At the r2SCAN level, Sn2O3 (P2_1/c) shows a lattice constant a of 7.401 Å, a unit cell dimension b of 5.403 Å, a c-axis length of 7.684 Å, a mass density of 6.762 g/cm³, a mean NN distance of 2.078 Å and a β (conventional cell) of 114.2 degrees.
At the HSE06+BSE level, Na2RbSbO4 (I-42m) shows a lowest direct exciton binding energy of 1.488 eV, a spectral position of the lowest-energy bright exciton of 3.578 eV and a BSE refractive index at 589 nm of 1.846.
At the HSE06 level, Hg2Sn2STe2Se (Pm) shows a theoretical band gap of 0.00 eV.
According to r2SCAN, Lu2SbTe (P4/mmm) has an atomic volume of 27.7 Å3/atom.
At the PBEsol level, Rh4TaMg3 (R-3m) (remark: without LO-TO splitting) shows a top zone-centre optical mode of 321 1/cm.
At the MN15 level, CsSr2O6I (R-3) shows a theoretical Eg (direct) of 6.364 eV.
At the PBEsol level, RuAuCaSi2 (I-4m2) shows an E_form of -0.59 eV per atom.
At the SCAN+rVV10 level, HgRbCsGeSe4 (I222) shows a reciprocal of the direction-averaged inverse hole effective mass of 0.667 m_0 and an E_mix (ref. Rb2HgGeSe4 and Cs2HgGeSe4, both I-42m) of 2.573 meV per atom.
According to MACE-MPA-0 (machine-learned potential), Co4YbCaGe4 (Cmmm) has an atomic volume of 16.2 Å3/atom.
According to PBEsol, Rh6TiW (P-6m2) has an atomic volume of 13.8 Å3/atom.
According to LDA, Sr3BaSbBr5 (Imm2) (ε_biax = -1.6% in the (010) plane) has a theoretical Eg (direct) of 1.101 eV.
At the PBEsol level, MoGdN3 (Cmcm) shows a net magnetization of 1.40 μB per atom.
According to r2SCAN, Al2Cu2NiRhTa2 (P-4m2) has an E_form of -0.38 eV per atom.
According to r2SCAN, Si2GeSn (P3m1) (-1% biaxial strain in the (10-10) plane) has an atomic volume of 23.7 Å3/atom.
According to PBEsol, In3PSb2 (I-4m2) has a Hill-averaged shear modulus GH of 23.03 GPa, a Young's modulus (Voigt–Reuss–Hill average) of 59.71 GPa, a C11 of 84.76 GPa, a C12 of 23.92 GPa, a C13 of 38.46 GPa and a C33 of 69.19 GPa.
According to vdW-DF-cx, PtNbTa2 (P4/mmm) has a theoretical band gap of 0.00 eV.
At the HSE06 level, RbNiSe2 (I-4m2) shows a theoretical band gap of 0.00 eV.
At the HSE06 level, LiAgNaSb (P6_3mc) (ε_biax = +1% in the (0001) plane) shows a theoretical band gap of 0.39 eV.
At the HISS level, delafossite PdCoO2 (R-3m) (at 2.5 GPa) shows a theoretical band gap of 0.00 eV. Experimentally, PdCoO2 (delafossite, R-3m) at ambient pressure has a band gap of 0 eV (metallic, no gap).
At the PBEsol level, ε-Co3N (ε_biax = -1.5% in the (11-20) plane) shows a perpendicular strain ε⊥ along the (11-20) normal of 1.552 %.
At the HSE06 level, Cu2SrBaP2 (P-3m1) (remark: without LO-TO splitting) shows a top zone-centre optical mode of 243 1/cm.
At the HSE06 level, CuCo7 (Fm-3m) shows a net magnetization of 1.79 μB per atom.
At the r2SCAN0+SOC level, In3Al2Sb2As3 (R3m) (-1% uniaxial strain along [1-100]) shows a theoretical band gap of 0.86 eV.
According to SG4, MoW2Ta3 (P4/mmm) has a theoretical band gap of 0.00 eV.